First-principles data

[vdW-DF3-opt2] RbNaS [P4/nmm]: atomic volume = 27.3 Å3/atom [measured: volume = 27.78 Å³/atom (diffraction)]